ε-Cu3Sb (Pmmn); RPA on RPBE's orbitals, for r²SCAN's lowest face; surface energy by the RPA 0.59 J/m²
BeGeN2 (Pna21), (010) surface; r2SCAN; surface energy 2.13 J/m²
LaOsIrB2 (Fdd2); r2SCAN; formation energy -0.72 eV per atom
Ca₂DyTaO₆ (Pc, no. 7); HSE06 (remark: 4f levels left out); calculated least direct gap 6.21 eV
Eu₄Hf₁₃N₂₁ (C2/m, no. 12); PBEsol; volume 12.5 Å³ per atom
HfTiO4 (P2/c); r²SCAN+U; bulk modulus 176 GPa; vs lab value: HfTiO4 (columbite-type (alpha-PbO2), disordered cations, Pbcn): bulk modulus = 147 GPa (ceramic, 300 K, high-pressure x-ray diffraction)
PtBe12 (I4/mmm); r2SCAN; formation energy -0.09 eV per atom
Zr₃Ta₂C₂N₂ (P3̄m1, no. 164); r2SCAN; volume 12.9 Å³ per atom
InSn₂Te₂Br (P2₁/m, no. 11); r²SCAN+rVV10; magnetic moment 0.00 μB per atom
In₂WO₆ (P2₁2₁2₁, no. 19); r2SCAN; volume 12.3 Å³ per atom
CaZn₂As₂ (P3̄m1, no. 164), V(Ca)⁰ defect; r²SCAN+rVV10; change of the net moment by a vacancy 0.00 μB
GaI (Cmcm, no. 63); HSE06+D3; calculated least direct gap 1.74 eV; calculated band gap with spin-orbit coupling 1.64 eV; density 5.55 g/cm³; energy above competing phases 45 meV/atom
(010) orthorhombic SiS₂ surface; r2SCAN; surface energy 0.03 J/m²
LiIn₅Se₈ (F4̄3m, no. 216); DD-r²SCANH with spin-orbit coupling; excess of the least direct gap over the band gap by DD-r2SCANH 0.01 eV
ScRhZrRuTe₂ (R3m, no. 160); PBEsol; bulk modulus 139 GPa
Cs₂Nb₇O₁₈ (P3̄m1, no. 164); r2SCAN; shear modulus 43 GPa; Young's modulus 116 GPa